Mo3V3N4 in P4mm, No. 99 by HSE06 hybrid DFT => mean atomic volume 10 Å^3/atom
CsHO in Cmc21, No. 36, +3% biaxial strain in the (001) plane by HSE06 hybrid DFT => mean atomic volume 20 Å^3/atom
ZnCuAs in P63mc, No. 186 by HSE06 hybrid DFT => mean atomic volume 18 Å^3/atom
IrCr2 in Cmcm, No. 63 by DFT (PBEsol) => mean atomic volume 12 Å^3/atom
15R-SiC, -1.6% uniaxial strain along [11-20] by non-SCC DFTB (tight binding) => mean atomic volume 10 Å^3/atom [experimental value: unstrained SiC (P3m1): volume 10.34 Å³/atom (diffraction)]
CS2 in Cmce, at 3 GPa by HSE06+D3 => mean atomic volume 21 Å^3/atom
NaHfS2 in R-3m by OFR2 => mean atomic volume 19 Å^3/atom
Cd5SSe4 in R3m, No. 160 by r²SCAN-L => mean atomic volume 29 Å^3/atom
AgAu3 in Pmm2, No. 25 by r²SCAN+rVV10+SOC => mean atomic volume 17 Å^3/atom
CuYCl4 in I-4 by DFT (PBEsol) (remark: doubtful: it relaxed to a cell whose proportions differ from the given one's by over 8%) => mean atomic volume 28 Å^3/atom
ZnHfN2 in P3m1, at 5 GPa by r2SCAN meta-GGA => mean atomic volume 12 Å^3/atom
Sn4GeTe5 in I4, No. 79 by PET-OMat-S (machine-learned potential) => mean atomic volume 32 Å^3/atom